Simulation summary

Formula & Symmetry & System & observed & Theory & Result \\
\hline
CsBC$_5$ & P-6m2 & - & - & DFT-HSE06 & net moment 0.0 μB per atom \\
ZnGa$_2$GeN$_4$ & I-42m & - & - & DFT-r2SCAN & bulk modulus 193 GPa \\
RbCoMnO$_4$ & P2$_1$/m & temperature: 300 & - & Boltzmann equation in PET-OMat, on a structure that the potential relaxed and DFT didn't & mean lattice thermal conductivity at 300 K by the Boltzmann equation in a learned potential 16.66 W/(m K); lattice thermal conductivity in its best direction at 300 K by the Boltzmann equation in a learned potential 25.37 W/(m K); lattice thermal conductivity in its worst direction at 300 K by the Boltzmann equation in a learned potential 1.43 W/(m K); ratio of the best direction's lattice thermal conductivity to the worst's at 300 K by the Boltzmann equation in a learned potential 17.76; mean lattice thermal conductivity with one isotope of each element at 300 K by the Boltzmann equation in a learned potential 16.69 W/(m K); mean width of the phonons, as a share of their frequency, at 300 K by the Boltzmann equation in a learned potential 2.50 % \\
WS2 & P63/mmc & carriers: holes, per-atom: 0.1 & WS2 (2M): superconducting temperature = 8.8 K & DFT-r2SCAN & superconducting temperature with 0.1 holes per atom in r2SCAN 1.1 K; superconducting temperature by anisotropic theory with 0.1 holes per atom in r2SCAN 1.3 K; electron-phonon coupling λ with 0.1 holes per atom in r2SCAN 0.42; logarithmic mean energy of the phonons that couple with 0.1 holes per atom in r2SCAN 19.5 meV \\
Rh$_2$Si$_3$Te$_3$ & R-3 & - & - & HSEsol & volume 21 Å³ per atom \\
Fe2Ni3Pt3 & Im-3m & (211) surface & - & DFT-r2SCAN & surface energy 2.2 J/m² \\
As2S3 & Pna21 & - & As2S3 (P21/c): formation enthalpy = -92 kJ/mol (with the value derived for the crystal, at 298 K, by fluorine combustion calorimetry) & r²SCAN+rVV10 & energy of formation -0.2 eV per atom \\
CdGaSbS & Pmn2$_1$ & - & - & DFT-r2SCAN & energy of formation -0.5 eV per atom \\